First-principles data

Measurements on RbCl (Fm-3m) find a highest zone-centre phonon of 118 cm⁻¹ (film, far-infrared transmission).
Q: What does revPBE+D3 give for B1 rubidium chloride (remark: without LO-TO splitting)?
A: The highest Γ-point phonon frequency is 109 1/cm.